formula  space group  case  method  result  measured
ordered Ge0.75Si0.25  #115  Al(Si), 1 out of 8  PBE  lattice constant a 4.030 Å; lattice constant c 5.696 Å; mean distance from the doped site to its 4 nearest neighbours 2.485 Å; change in volume per atom 0.695 %  -
Cs2LiInCl6  #123  -  PET-OMat-S (machine-learned potential)  volume 31 Å³/atom  Cs2LiInCl6 (R-3m): volume = 28.02 Å³/atom (diffraction)
In2GaAs3  #156  (11-20) surface, slab thickness = 6.3 Å  PBEsol  calculated band gap 0.3 eV  -
MgNiH3  #221  -  LDA  density of states within about 0.4 eV of the Fermi level 0.121 states/eV per atom  -